Crystal & Symmetry & System & Theory & Result & observed \\
\hline
Ba$_{2}$GaIn$_{3}$P$_{4}$ & P3m1, no. 156 & - & HSE06 hybrid DFT & calculated E$_{g}$ (direct) 0.59 eV & - \\
Ag$_{2}$AsHg$_{2}$I$_{3}$ & P$\bar{4}$m2, no. 115 & - & HSE06 hybrid DFT & calculated E$_{g}$ (direct) 1.08 eV; calculated band gap including spin-orbit coupling 0.87 eV & - \\
cerium monocarbide & P6$_{3}$mc, no. 186 & no spin & r2SCAN meta-GGA & calculated E$_{g}$ (direct) 0.25 eV & - \\
GeHg$_{2}$Te$_{4}$ & I$\bar{4}$, no. 82 & - & HSE06 hybrid DFT & calculated E$_{g}$ (direct) 0.79 eV & band gap = 0.4 eV (polycrystal, Goldsmid-Sharp estimate from the measured Seebeck maximum) \\
LiMoOF4 & P4/n & - & r²SCAN+U+rVV10 & calculated E$_{g}$ (direct) 2.64 eV & - \\
Zn2SnGeP4 & I-4 & - & HSE06 hybrid DFT & calculated E$_{g}$ (direct) 2.06 eV & - \\
Al$_{3}$As$_{4}$InSeZn & Cm, no. 8 & - & HSE06 hybrid DFT & calculated E$_{g}$ (direct) 1.91 eV; calculated band gap including spin-orbit coupling 1.87 eV; crystallographic density D$_{x}$ 4.43 g/cm3; energy above the lowest-energy combination of other phases 19 meV per atom & - \\
MnS & P63/mmc & - & HSE06 hybrid DFT & calculated E$_{g}$ (direct) 2.98 eV & - \\
CuNa$_{2}$O$_{4}$Zr & C2/m, no. 12 & - & r²SCAN+U & calculated E$_{g}$ (direct) 2.05 eV; calculated band gap including spin-orbit coupling 1.98 eV & - \\
Be$_{3}$O$_{5}$Si & P$\bar{1}$, no. 2 & - & HSE06 hybrid DFT & calculated E$_{g}$ (direct) 7.56 eV & - \\
cotunnite-type zirconia & Pnma, no. 62 & - & HSE06 hybrid DFT & calculated E$_{g}$ (direct) 4.44 eV & ZrO2 (monoclinic, P21/c): smallest direct gap = 5.3 eV (electron energy loss spectroscopy) \\
CdSeTeZn & R3m, no. 160 & - & HSE06 hybrid DFT & calculated E$_{g}$ (direct) 1.60 eV; calculated band gap including spin-orbit coupling 1.33 eV & - \\